Computed values

antiperovskite Ni3InC
functional: vdW-DF3-opt2
average volume per atom: 11.4 Å3/atom

tetragonal Ti2CuAl5 (P4/mmm)
functional: DFT-PBEsol
average volume per atom: 15.3 Å3/atom

anti-rutile Ti2N
functional: r2SCAN+SOC
average volume per atom: 12.3 Å3/atom
measured: volume = 12.37 Å³/atom (diffraction)

tetragonal ZrV3N4 (I4/mmm)
functional: r2SCAN+SOC
average volume per atom: 9.6 Å3/atom

Sr2Fe2OSe2F2 (I4/mmm), at 8 GPa
functional: DFT-HSE06
average volume per atom: 15.9 Å3/atom

tetragonal CaZrIr2 (P4/mmm)
functional: HSE12
average volume per atom: 18.6 Å3/atom

tetragonal Mg2Y6Ga3Si (I4mm)
functional: PET-OMAD-S (machine-learned potential)
average volume per atom: 23.1 Å3/atom

hexagonal KLaO2 (P63/mmc)
functional: DFT-PBEsol
average volume per atom: 18.3 Å3/atom
measured: KLaO2 (R-3m): volume = 18.49 Å³/atom (diffraction)